Formula, Space group, Case, Functional, Calculated electronic band gap [eV], lab value
KBC, P-6m2, -, HSE06 hybrid DFT, 0.64, -
stannite-type Cu2HgSnS4, -, -1% uniaxial strain along [110], HISS, 1.41, "unstrained Cu2HgSnS4 (I-42m): band gap 0.83 eV (powder, UV/Vis/NIR diffuse reflectance)"
Si7Ge9, P3m1, +2.4% uniaxial strain along [0001], GW (G0W0@r2SCAN), 0.62, -
SmBi2O4Br, P4/mmm, -, HISS, 0.00, -
Rb2In2PbSn, P4mm, -, HSE06 hybrid DFT, 0.00, -
MgCdSe2, P-4m2, on the lattice of MgCdS2, B3PW91, 3.08, -
SrAlSi, I41md, -, r2SCAN meta-GGA, 0.00, "SrAlSi (phase not stated): band gap 0 eV (a metal, no gap)"
AlB2PAs2, Imm2, "+2% uniaxial strain along [010], other dimensions held", r2SCAN meta-GGA, 0.97, -
LiYRhP, F-43m, -, r2SCAN meta-GGA, 0.85, -
WMoS4, Cm, -, HSE06+D3(BJ), 1.27, "WMoS4 (alloy, P63/mmc): band gap 1.4 eV (photoluminescence at ambient conditions)"
In3GaP3As, Cm, -, HISS, 1.59, -
YPd, Cmcm, -2.4% uniaxial strain along [010], TPSS, 0.00, -
CaB2SiO6, R-3, -, r2SCAN50, 11.58, -
YIn2GaN4, Pmm2, -, HSE06 hybrid DFT, 1.78, -
RbAg2AuS2, C2/m, -, DD-RSH-CAM+SOC, 3.23, -
KLuO2, P63/mmc, -, r2SCAN+D3(BJ)-ATM, 4.33, -
Sr2La2Ag2SeS5, Cm, -, PBEsol+D3(BJ), 1.03, -
Tl2PtF6, Fm-3m, on the lattice of Cs2PtF6, HSE06 hybrid DFT, 4.55, -
Ti3Mo2Si3C8, P3m1, -, HSE06 hybrid DFT, 0.00, -
TiMoS3Se, Cm, on the lattice of TiZrS3Se, HSE03, 0.00, -
Fr2MnI6, Fm-3m, -, HISS, 0.35, -
CO, Pnma, -, r2SCAN+rVV10, 5.86, -
Sc2PN, P4/mmm, at 3 GPa, HSE06 hybrid DFT, 0.00, -
ZnHg4Se5, I-4, -, r2SCAN+D4, 0.00, -